Simulation summary

## Ga2Al2BP5 in #160, +1% biaxial strain in the (10-10) plane
GGA-PBEsol results
remark: doubtful
static εr: 11.6

## Cu7Ge in #225
BEEF-vdW results
volume per atom: 12.7 Å3/atom

## La2Ni2GeP in P-6m2
MACE-MPA-0 (machine-learned potential) results
Hill-averaged shear modulus GH: 31.70 GPa
Hill Young's modulus EH: 84.52 GPa
elastic tensor component C11: 136.0 GPa
elastic tensor component C12: 78.91 GPa
elastic tensor component C13: 51.73 GPa
elastic tensor component C33: 128.4 GPa

## Sc2AsTe in R-3m
LAK results
volume per atom: 23.8 Å3/atom

## Ni2ScGe2 in #139
r²SCAN results
ρ0λ along c: 6.947 10⁻¹⁶ Ω m²

## BaPdInSn2 in #107
GGA-PBEsol results
formation enthalpy: -0.66 eV/atom

## Ta2Si3C4Ge in #119, -1.5% biaxial strain in the (110) plane
PET-OMat-S (machine-learned potential) results
remark: without LO-TO splitting
ω_max(Γ): 736 cm-1

## nickel monosilicide (NiSi) in #59, +1.5% shear strain between [010] and [100]
HSE results
calculated VBM–CBM gap: 0.00 eV
measured: unstrained NiSi (Pnma): band gap = 0 eV (a metal, no gap)

## Na2PdPtP2S8 in Fmmm
r²SCAN+D3(BJ)-ATM results
formation enthalpy: -0.73 eV/atom

## AgCuGa2 in I-4m2
SCAN results
remark: doubtful: it includes the strain energy of another functional's geometry
formation enthalpy: 0.06 eV/atom

## potassium magnesium vanadate (KMgVO4) in #63
LDA+U results
direction-averaged hole mass mh (harmonic mean): 1.971 mₑ

## SrCaTe2 in #166
GGA-PBEsol results
calculated VBM–CBM gap: 1.40 eV

## Ag2CuTaTe4 in #111, at 6 GPa
GGA-PBEsol results
remark: doubtful
average high-frequency dielectric constant: 11.40
isotropically averaged refractive index n(λ → ∞): 3.377

## Zr2PdNiZn2In2 in #115
r²SCAN results
volume per atom: 17.1 Å3/atom

## HfScZnGa in #216
WC results
calculated VBM–CBM gap: 0.00 eV

## SrCaNBr in #160
r²SCAN results
remark: without LO-TO splitting
ω_max(Γ): 400 cm-1

## cubic LaFeO3 in Pm-3m
GGA-PBEsol results
remark: doubtful
volume per atom: 11.0 Å3/atom
measured: LaFeO3 (Pnma): volume = 12.11 Å³/atom (diffraction)

## lanthanum disulfide (LaS2) in #71
r²SCAN+SOC results
formation enthalpy: -2.13 eV/atom
measured: LaS2 (phase not stated): formation enthalpy = -148.3 kcal/mol (298 K)

## MgK2ZnH6 in #225
r²SCAN+D4 results
direction-averaged hole mass mh (harmonic mean): 0.500 mₑ
maximum zone-centre phonon frequency ω_max of the modelled cell: 1399 cm-1

## Mo2InGaO8 in #44
rVV10 results
remark: doubtful: it includes the strain energy of another functional's geometry
formation enthalpy: -1.94 eV/atom

## KCdSb in P63/mmc
TM results
calculated VBM–CBM gap: 0.44 eV

## Zn2Cu in #129
TPSS results
calculated VBM–CBM gap: 0.00 eV

## PdNiCuIn in P-1
GGA-PBEsol results
volume per atom: 13.9 Å3/atom

## AuPS2 in Pm
BEEF-vdW results
remark: without LO-TO splitting
ω_max(Γ): 573 cm-1

## RuRh2Ga3 in P4/mmm
GGA-PBEsol results
volume per atom: 13.4 Å3/atom

## In3Al2PSb4 in #160
optB88-vdW results
volume per atom: 31.6 Å3/atom

## Ag2HgCl2Br2 in #5, +3.38% shear strain between [001] and [010]
r²SCAN results
calculated direct gap Eg,dir: 1.603 eV

## ZrSn2GeO8 in #82
SG4 results
minimum optical phonon frequency ω_min at the Γ point (imaginary modes negative): 53.61 cm-1

## Zr2PdAl3 in #166
r²SCAN+D3(BJ) results
volume per atom: 17.1 Å3/atom

## ZrAg5Sb in #123
PET-MAD-S 1.6 (machine-learned potential) results
formation enthalpy: 0.18 eV/atom

## CsMgAgTe2 in #119
PET-OMAD-S+D3(BJ) (machine-learned potential) results
minimum optical phonon frequency ω_min at the Γ point (imaginary modes negative): 53.24 cm-1
average lattice thermal conductivity at 300 K: 1.002 W/mK
lattice thermal conductivity perpendicular to the c axis at 300 K: 1.167 W/mK
c-axis lattice thermal conductivity at 300 K: 0.673 W/mK
orientation-averaged phonon thermal conductivity at 300 K for isotopically pure material: 1.019 W/mK

## Al4As3Sb in #25, +0.5% biaxial strain in the (001) plane
PET-OMAD-S (machine-learned potential) results
volume per atom: 24.4 Å3/atom